Formula	Symmetry	System	Theory	Result
KNa4F5	I4/mmm	-	r²SCAN+U	D<sub>calc</sub> 2.72 g/cm^3
A-site-ordered perovskite CaCu<sub>3</sub>Fe<sub>4</sub>O<sub>12</sub>	Im-3	-	r²SCANh	enthalpy of formation -1.45 eV per atom
Y3Mn3Ga2B	P-62m	-	r²SCAN	net magnetization 0.00 μB per atom
Al3V5O12	P1	-	r²SCAN+U	D<sub>calc</sub> 4.59 g/cm^3; energy relative to competing phases 37 meV per atom
PbLuAgF6	Imm2	-	PBE0	calculated VBM–CBM gap 5.91 eV
MnO<sub>4</sub>RbV	P6<sub>3</sub>	-	r²SCAN+U	D<sub>calc</sub> 3.36 g/cm^3; energy relative to competing phases -25 meV per atom
TiSiO4	F-43m	-	r²SCAN	net magnetization 0.00 μB per atom
tetragonal KN<sub>3</sub>	I4/mcm	-	an optimally tuned hybrid	calculated VBM–CBM gap 7.70 eV
LaS<sub>3</sub>Y	Cmc2<sub>1</sub>	-	r²SCAN+rVV10	net magnetization 0.00 μB per atom
AgF<sub>5</sub>Li<sub>2</sub>	C2/c	-	r²SCAN+rVV10	K<sub>0</sub> 42 GPa
elpasolite AlF<sub>6</sub>NaRb<sub>2</sub>	-	-	r²SCAN0	volume 13.9 Å³ per atom
B<sub>4</sub>Ga<sub>2</sub>V<sub>3</sub>	P-3m1	-	PBE	volume 10.6 Å³ per atom
Ta<sub>5</sub>V<sub>16</sub>Zr<sub>3</sub>	P-43m	pH: 7	a Pourbaix diagram (r²SCAN, with tabulated energies of ions and oxides)	Pourbaix decomposition energy at pH 7 and 1.23 V 8.52 eV per atom; proportion of atoms other than O and H forming aqueous or gaseous species at 1.23 V and pH 7 46 %; volume ratio of oxygen-containing solid products to the parent phase at pH 7 and 1.23 V 1.8
Mo<sub>2</sub>NaO<sub>8</sub>Tl<sub>3</sub>	P-3m1	-	r²SCAN	volume 17.8 Å³ per atom
BrNbSe	P-1	-	HSE06	calculated VBM–CBM gap 0.69 eV
AlCrGa<sub>2</sub>O<sub>6</sub>	Cmc2<sub>1</sub>	-	r²SCAN+U	enthalpy of formation -2.48 eV per atom